Calculated properties

In$_2$Si$_2$O$_7$ (C2/m, #12), -1% uniaxial strain parallel to [001] | DFT (PBEsol) | volume per atom 12 Å3/atom; vs experimental value: unstrained In2Si2O7 (C2/m): volume 11.89 Å³/atom (300 K, diffraction)
InAgRbF$_6$ (C2, #5) | r2SCAN meta-GGA | volume per atom 19 Å3/atom
rutile SnO2 (P42/mnm) | WC | volume per atom 12 Å3/atom; vs experimental value: volume 11.91 Å³/atom (diffraction)
CsO$_4$Br (I4$_1$/amd, #141) | sX-LDA | volume per atom 18 Å3/atom; vs experimental value: volume 20.42 Å³/atom (diffraction)
Ti4Ni4In2BiSb (I-4), -1% biaxial strain in the (001) plane | r2SCAN meta-GGA | volume per atom 17 Å3/atom
WSi (P213) | DFT-LDA | volume per atom 14 Å3/atom
Bi$_2$PbS$_4$ (R-3m, #166) | r2SCAN+rVV10 | volume per atom 26 Å3/atom; vs experimental value: Bi2PbS4 (Pnma): volume 24.86 Å³/atom (diffraction)
Zr$_3$C$_2$N (P-3m1, #164) | r2SCAN meta-GGA | volume per atom 13 Å3/atom
InLiSi$_2$O$_6$ (C222, #21) | HSE06 hybrid DFT | volume per atom 14 Å3/atom; vs experimental value: InLiSi2O6 (C2/c): volume 11.19 Å³/atom (diffraction)
NiSr$_2$O$_2$F$_2$ (I4/mmm, #139) | WC | volume per atom 14 Å3/atom
Ti2MoAl2 (Amm2) | DFT (PBEsol) | volume per atom 16 Å3/atom
PtAu (P4/nmm) | optB88-vdW | volume per atom 17 Å3/atom